{"formula": "LiRb₄I₅", "sg": "R3̄m", "xc": "DFT-PBEsol", "formation energy per atom [eV/atom]": -1.6}
{"formula": "ZnMgO₂", "sg": "Cmmm", "case": "(001) biaxial strain, ε = +1.5%", "xc": "MS1", "mean atomic volume [Å^3/atom]": 13}
{"formula": "Rh2Sn3Pb", "sg": "Fmm2", "xc": "DFT-PBEsol", "lowest q = 0 optical phonon frequency ν_opt (minus sign if imaginary) [cm⁻¹]": 83.90}
{"formula": "ScAcNa₂Se₄", "sg": "P2/m", "xc": "DFT-r2SCAN", "mean atomic volume [Å^3/atom]": 27}
{"formula": "BiSnO₂Cl", "sg": "I4mm", "xc": "TM", "remark": "doubtful: it includes the strain energy of another functional's geometry", "formation energy per atom [eV/atom]": -1.4}
{"formula": "IrY₂Si", "sg": "Amm2", "case": "under uniaxial strain of -2% in the [001] direction", "xc": "PET-OMat-S (machine-learned potential)", "mean atomic volume [Å^3/atom]": 22}
{"formula": "RuZrS", "sg": "F4̄3m", "xc": "PET-OMat-S (machine-learned potential)", "remark": "without LO-TO splitting", "maximum zone-center phonon frequency (no LO-TO splitting) [cm⁻¹]": 232}
{"formula": "KO₂Cl", "sg": "Cmcm", "xc": "DFT-PBEsol", "lowest q = 0 optical phonon frequency ν_opt (minus sign if imaginary) [cm⁻¹]": -45.07, "average high-frequency dielectric constant": 2.638, "static refractive index n(0) averaged over directions": 1.624}
{"formula": "SnCa₂Te₃", "sg": "Immm", "xc": "DFT-HSE06", "calculated band gap Eg [eV]": 1.5}
{"formula": "BiCd₂YO₆", "sg": "R3", "xc": "HISS", "lowest q = 0 optical phonon frequency ν_opt (minus sign if imaginary) [cm⁻¹]": 94.41}
{"formula": "γ-H₄NBr", "sg": "P4/nmm", "experiment": "volume 11.70 Å³/atom (diffraction)", "xc": "PBEsol+D3", "mean atomic volume [Å^3/atom]": 10}
{"formula": "In5Ge", "sg": "Cmmm", "xc": "MACE-MPA-0 (machine-learned potential)", "remark": "doubtful: it relaxed to a cell whose proportions differ from the given one's by over 8%; without LO-TO splitting", "maximum zone-center phonon frequency (no LO-TO splitting) [cm⁻¹]": 108}
{"formula": "ScVO₄ (scandium vanadate)", "sg": "Cmcm", "xc": "DFT-PBEsol", "static relative permittivity": 15}
{"formula": "SnZn₂Pt₂", "sg": "P3̄m1", "xc": "DFT-HSE06", "D(E) averaged from about 0.2 eV below to about 0.2 eV above EF [states/eV per atom]": 0.327}
{"formula": "L21 AlCo₂Ta", "case": "-2.25% [110] uniaxial strain, lateral dimensions fixed", "xc": "DFT-r2SCAN", "remark": "without LO-TO splitting", "maximum zone-center phonon frequency (no LO-TO splitting) [cm⁻¹]": 352}
{"formula": "LaYGa2", "sg": "Amm2", "xc": "optPBE-vdW", "mean atomic volume [Å^3/atom]": 26}
{"formula": "Cu₃PtHg₂", "sg": "P3̄m1", "xc": "PET-OMat-S (machine-learned potential)", "G_VRH [GPa]": 17.34, "modulus of elasticity (Hill average) [GPa]": 49.68, "elastic stiffness constant C11 [GPa]": 181.3, "elastic stiffness constant C12 [GPa]": 108.4, "elastic stiffness constant C13 [GPa]": 88.34, "elastic stiffness constant C33 [GPa]": 176.6}
{"formula": "KAlO3", "sg": "P4mm", "xc": "SevenNet-0 (machine-learned potential)", "remark": "doubtful: the cell is unstable against strain in DFT", "compression modulus [GPa]": 56}
{"formula": "NbWRhAl", "sg": "P4mm", "xc": "DFT (LDA)", "D(E) averaged from about 0.2 eV below to about 0.2 eV above EF [states/eV per atom]": 0.777, "mean carrier speed at the Fermi energy [10⁵ m/s]": 3.108}
{"formula": "CuAu₅", "sg": "P4/mmm", "xc": "DFT-HSE06", "formation energy per atom [eV/atom]": 0.0}
{"formula": "AgAuPtTi", "sg": "I4̄m2", "xc": "DFT-HSE06", "D(E) averaged from about 0.2 eV below to about 0.2 eV above EF [states/eV per atom]": 0.323, "mean carrier speed at the Fermi energy [10⁵ m/s]": 3.100}
{"formula": "Cu₂SiSeS₃", "sg": "P1", "xc": "DFT-PBEsol", "remark": "without LO-TO splitting", "maximum zone-center phonon frequency (no LO-TO splitting) [cm⁻¹]": 484}
{"formula": "InAl6Sb3As4", "sg": "C2/m", "xc": "PET-MAD-S 1.6 (machine-learned potential)", "formation energy per atom [eV/atom]": -0.1}
{"formula": "AlGa₃AsSb₂P", "sg": "Pm", "xc": "DFT-r2SCAN", "mean atomic volume [Å^3/atom]": 25}